Calculations on Nb5C2Ge2Sn (R3m) with PET-MAD-S 1.6 (machine-learned potential) (remark: without LO-TO splitting) yield a highest-frequency Γ mode without LO–TO splitting of 652 cm^-1.
Calculations on LuO₇ScSi₂ (C2) with DFT (r2SCAN) yield an effective mass of electrons of 2.17 mₑ.
Calculations on ordered Ge₀.₅Si₀.₅C (P-6m2) with r2SCAN+rVV10 yield an a of 3.150 Å, a c lattice constant of 6.987 Å, a density ρ of 3.449 g/cc and an average nearest-neighbor distance of 1.819 Å.
With DFT-PBE, we obtain for O₅TiW (Pmma) (remark: doubtful) a directionally averaged hole effective mass (harmonic mean) of 2.064 mₑ.
Calculations on ordered Mg₀.₅Hg₀.₅S (P4/mmm) with PET-MAD-S 1.6 (machine-learned potential) (remark: without LO-TO splitting) yield a highest-frequency Γ mode without LO–TO splitting of 269 cm^-1.
Calculations on ordered Mg₀.₃₇₅Zn₀.₆₂₅O (Cm) (-2.25% biaxial strain in the (100) plane) with DFT-PBEsol yield a directionally averaged hole effective mass (harmonic mean) of 0.712 mₑ, an E_strained − E_unstrained of 8.293 meV atom⁻¹ and an average in-plane normal stress (+ tensile, − compressive) of -4.922 GPa.
With DFT-PBEsol, we obtain for gamma-N₃Nb₄ (I4/mmm) (+2% biaxial strain in the (001) plane) an a of 4.447 Å, a c lattice constant of 8.506 Å, a density ρ of 8.168 g/cc, an average nearest-neighbor distance of 2.140 Å, a shortest bond length from Nb to its first coordination sphere of 2.126 Å and a longest Nb bond length in the first coordination shell of 2.224 Å. As measured, unstrained N3Nb4 (γ, I4/mmm) has a = 4.386, c = 8.683 Å. As measured, unstrained NbN0.75 (alloy, γ, I4/mmm) has a density of 8.32 g/cm³ (pycnometric).
Calculations on rutile O₂V (started as P21/c) with DFT-PBE yield a density ρ of 4.612 g/cc, an average nearest-neighbor distance of 1.923 Å, an a of 4.586 Å, a c lattice constant of 2.840 Å and a minimum nearest-neighbour distance for V of 1.923 Å. When it is measured, the density is 4.65 g/cm³ (tetragonal, theoretical density) and a = 4.53, c = 2.869 Å (rutile, high-temperature tetragonal phase).
Calculations on AlN₆Y₅ (P-6m2) with DFT-PBEsol yield an a of 3.933 Å, a c lattice constant of 14.17 Å, a density ρ of 4.859 g/cc and an average nearest-neighbor distance of 2.204 Å.
Calculations on a 2D slab of HfSe₂ with DFT (LDA) yield a directionally averaged hole effective mass (harmonic mean) of 0.153 mₑ.
Calculations on Cs₂N₂SeZn₃ (P6/mmm) with SevenNet-l3i5 (machine-learned potential) yield a volume per atom of 27.9 A^3/atom.
With GLLB-SC, we obtain for In2SeS (P-3m1) (+1% biaxial strain in the (0001) plane) a directionally averaged hole effective mass (harmonic mean) of 0.243 mₑ.
Calculations on F₅FeKRb (C2/m) with PBE+U yield a volume per atom of 16.8 A^3/atom.
Calculations on Ge₂O₆SnZr (R3m) with HSE06@PBE yield a calculated E_gap of 3.67 eV.
Calculations on WHfV2O8 (Cmmm) (on the lattice of WTiV2O8) with DFT (LDA) yield an average nearest-neighbor distance of 1.902 Å and a mean bond length between the Hf site and its 6 nearest neighbours of 2.040 Å.
Calculations on ordered InTe₀.₅Se₀.₅ (R3m) with PBE+D3(BJ) yield a lowest ω_opt(Γ) (< 0 if imaginary) of 35.10 cm^-1.
With DFT-PBE, we obtain for Lu₃S₄Zr (Pm-3m) (remark: doubtful) a density of states N(E) averaged over approximately EF ± 0.2 eV of 0.586 states/eV per atom.
Calculations on In3AlPAs3 (Pm) with DFT-PBEsol yield a lowest ω_opt(Γ) (< 0 if imaginary) of 50.06 cm^-1.
Calculations on As₂CrKS₇ (C2) (+2.4% biaxial strain in the (001) plane) with hybrid DFT (HSE06) yield a calculated E_gap of 1.98 eV.
With DFT-PBE, we obtain for Mn2P (P-62m) (no spin) an a of 5.675 Å, a c lattice constant of 3.580 Å, a density ρ of 7.028 g/cc and an average nearest-neighbor distance of 2.232 Å. Experiment gives Mn2P (Fe2P type, P-62m) a = 6.08, c = 3.45 Å. Experiment gives Mn2P (P-62m) a density of 6.333 g/cm³ (X-ray).
With DFT-PBEsol, we obtain for BaSi (Cmcm) an E_f of -0.47 eV atom⁻¹. In the lab, BaSi (Cmcm) shows a formation enthalpy of -100 kJ/mol, or -0.519 eV per atom (give or take 0.03, by Knudsen effusion).
Calculations on Cd5SeTe4 (I4/mmm) (-2% uniaxial strain along [110]) with DFT (LDA) yield a calculated E_gap of 0.00 eV. As measured, unstrained Cd5SeTe4 (alloy, F-43m) has a band gap of 1.43 eV (photoluminescence).
With revTPSS, we obtain for B2 GaNi a density of states N(E) averaged over approximately EF ± 0.2 eV of 0.419 states/eV per atom, an avg. Fermi velocity vF of 7.421 10⁵ m/s, a Hill shear modulus of 53.44 GPa, a VRH Young's modulus of 146.1 GPa, an elastic stiffness coefficient c11 of 206.6 GPa and an elastic stiffness coefficient c12 of 170.6 GPa.
With DFT-PBEsol, we obtain for MgHgHF3 (Cmcm) an effective mass of electrons of 0.67 mₑ.
Calculations on Ba2TiSnO6 (P4/mmm) with hybrid DFT (HSE06) yield a calculated E_gap of 3.89 eV.
Calculations on BaPt₅ (P6/mmm) with DFT-PBEsol yield a density of states N(E) averaged over approximately EF ± 0.2 eV of 0.629 states/eV per atom.
Calculations on Al3B3N5As (Amm2) with DFT (r2SCAN) yield a density ρ of 3.105 g/cc, an average nearest-neighbor distance of 1.632 Å, an a of 5.257 Å, a lattice parameter b of 2.685 Å, a c lattice constant of 19.58 Å and a mean bond length between the As site and its 3 nearest neighbours of 2.621 Å.
With DFT-PBEsol, we obtain for InPd₂Sr₂ (C2/c) (+3% biaxial strain in the (100) plane) a density of states N(E) averaged over approximately EF ± 0.2 eV of 0.461 states/eV per atom, an E_strained − E_unstrained of 11.09 meV atom⁻¹ and an average in-plane normal stress (+ tensile, − compressive) of 2.322 GPa.
With DFT-PBE, we obtain for As₇Ga₃In₄ (R3m) a volume per atom of 27.1 A^3/atom.
Calculations on LiSbSe₂ (I4₁/amd) (+1.5% biaxial strain in the (100) plane) with DFT-PBEsol yield an E_strained − E_unstrained of 3.534 meV atom⁻¹ and an average in-plane normal stress (+ tensile, − compressive) of 1.661 GPa.
With DFT-PBEsol, we obtain for a 2D slab of GaTe an E_f of -0.29 eV atom⁻¹.
Calculations on Ag₆AlSb (Pmm2) (+2% uniaxial strain along [010]) with DFT-PBE yield a calculated E_gap of 0.00 eV.